Simulation summary

Calculations on Pb2ZrHfO6 [P4mm] with DFT-PBEsol yield a computed lowest direct band-gap energy E_dir of 2.408 eV.
With RPBE, we obtain for tetragonal Fe₃Ag₂Co₃Ga₂ [#99] (at the lattice parameters of Fe₃Rh₂Co₃Ga₂) a near-Fermi-level density of states (DOS, window half-width ≈ 0.2 eV) of 0.637 states/eV per atom, a spin polarization near E_F of -49.16 % and a max. atomic spin moment m_s of 2.842 Bohr magnetons.
With DFT-PBE, we obtain for Pt7Sb [Fm-3m] a crystal density of 19.01 g/cc, a mean nearest-neighbour distance of 2.842 Å, a lattice constant a of 8.040 Å and an average Sb-site bond length (12 nearest neighbors) of 2.842 Å.
With GLLB-SC, we obtain for monoclinic NaCO₂ [#14] (uniaxially strained by -0.5% along [010]) (remark: doubtful: the differences between the cells may be largely numerical noise or rounding) a harmonic mean of the directional hole effective masses of 2.907 m₀.
Calculations on tetragonal CaMnSb₂ [#139] with PET-OMat-S (machine-learned potential) (remark: not the ground state) yield a lowest optical phonon frequency at Γ (imaginary shown as negative) of -41.34 cm-1.
With PET-OMAD-S (machine-learned potential), we obtain for tetragonal Na₂TaNbS₆ [#83] (at 6 gigapascals) a cell volume per atom of 19.0 A^3/atom.
With MACE-MPA-0 (machine-learned potential), we obtain for monoclinic Pb₂SiSe₄ [#14] (uniaxially strained by +3% along [001], zero transverse strain) an E_strain of 2.081 meV atom⁻¹ and a tension-positive uniaxial stress of 0.676 GPa.
With MACE-MPA-0 (machine-learned potential), we obtain for orthorhombic tridymite (silica) [#20] (+1.5% (001) biaxial strain) a cell volume per atom of 16.3 A^3/atom. Experiment gives unstrained SiO2 (C2221) a volume of 15.08 Å³/atom (diffraction).
With DFT-PBE, we obtain for hexagonal LiGaC [#194] an incompressibility of 74 GPa.
With PET-OMat-S (machine-learned potential), we obtain for orthorhombic Nb₃TaO₈ [#65] a cell volume per atom of 12.2 A^3/atom.
Calculations on hexagonal MoNbS₄ [#187] with optB88-vdW yield a computed electronic band gap of 0.00 eV.
With MACE-MPA-0 (machine-learned potential), we obtain for monoclinic Pd₂Ni₂GeSi₃ [#6] (uniaxially strained by +0.75% along [001]) a cell volume per atom of 13.8 A^3/atom.
With DFT-PBE, we obtain for trigonal Ti₂NbN₃ [#164] a near-Fermi-level density of states (DOS, window half-width ≈ 0.2 eV) of 0.454 states/eV per atom.
With EAM (force field), we obtain for Cu (copper) (uniaxially strained by +1.6% along [110], zero transverse strain) an E_strain of 1.989 meV atom⁻¹ and a tension-positive uniaxial stress of 3.288 GPa.
Calculations on theta-tantalum nitride (+1.5% (0001) biaxial strain) with DFT-PBEsol yield a strain perpendicular to the (0001) plane of -0.538 %.
Calculations on orthorhombic LiSiNO [#29] with DFT-PBE (remark: doubtful: it includes the strain energy of another functional's geometry) yield a formation enthalpy of -1.79 eV per atom.
Calculations on monoclinic GeSi₅N₈ [#6] ((001) in-plane biaxial strain of +1.5%, no out-of-plane cell relaxation) with GFN1-xTB (tight binding) yield a harmonic mean of the directional hole effective masses of 1.856 m₀, an E_strain of 6.754 meV atom⁻¹ and a mean in-plane stress (negative in compression) of 6.045 GPa.
With MACE-MPA-0 (machine-learned potential), we obtain for orthorhombic TaOS [#65] a formation enthalpy of -1.79 eV per atom.
With HSE06@PBE, we obtain for tetragonal Zr₃HfO₈ [#115] a computed electronic band gap of 6.18 eV.
Calculations on a two-dimensional structure of Ti₂S₃Se with DFT-PBEsol yield a formation enthalpy of -1.30 eV per atom.
With DFT-PBE, we obtain for MnFe4Pt2Co3 [Pm] an average Co-site bond length (12 nearest neighbors) of 2.606 Å.
Calculations on RuCu2Al6 [I4/mmm] with DFT-r2SCAN yield a near-Fermi-level density of states (DOS, window half-width ≈ 0.2 eV) of 0.378 states/eV per atom.
With DFT (LDA), we obtain for a sheet of MoSeTe (-1.5% biaxial strain in its plane) (remark: doubtful) a near-Fermi-level density of states (DOS, window half-width ≈ 0.2 eV) of 0.199 states/eV per atom.
Calculations on trigonal Mo₂S₃Te [#156] (uniaxially strained by -0.75% along [0001]) with DFT (LDA) yield a computed electronic band gap of 0.20 eV.
Calculations on orthorhombic MnCu₇As₄ [#38] with DFT-PBE yield a computed electronic band gap of 0.00 eV.
Calculations on orthorhombic IrNiGeSi [#26] (uniaxially strained by +2.4% along [001]) with DFT-r2SCAN (remark: doubtful) yield an E_strain of 5.315 meV atom⁻¹.
Calculations on trigonal K₂Mg₂PSb [#156] with DFT-PBE (remark: without LO-TO splitting) yield an ω_max(Γ) of 305 cm-1.
Calculations on GaP (gallium phosphide) with GW (G0W0@PBE) yield a computed lowest direct band-gap energy E_dir of 2.411 eV. Experimentally, it has a smallest direct gap of 2.78 eV (E0 end point of the alloy series).
With rev-vdW-DF2, we obtain for trigonal WMoSeTe₃ [#156] (-0.75% (0001) biaxial strain) a lattice constant a of 3.451 Å, a lattice constant c of 13.86 Å, a crystal density of 8.614 g/cc, a mean nearest-neighbour distance of 2.670 Å, a minimum first-shell coordination distance d_min of Te of 2.723 Å and a longest Te–X distance (X = first-shell neighbor) of 2.727 Å.
Calculations on tetragonal Hf₂Au [#139] with DFT-PBEsol yield a cell volume per atom of 19.7 A^3/atom. When it is measured, the volume is 20.19 Å³/atom (diffraction).
Calculations on tetragonal LiZn [#123] with MACE-MPA-0 (machine-learned potential) yield a cell volume per atom of 14.7 A^3/atom. As measured, LiZn (Fd-3m) has a volume of 15.14 Å³/atom (diffraction).
Calculations on anatase-type tin dioxide with PBE0 yield a computed electronic band gap of 4.04 eV. Experimentally, SnO2 (P42/mnm) has a band gap of 3.6 eV (n-type).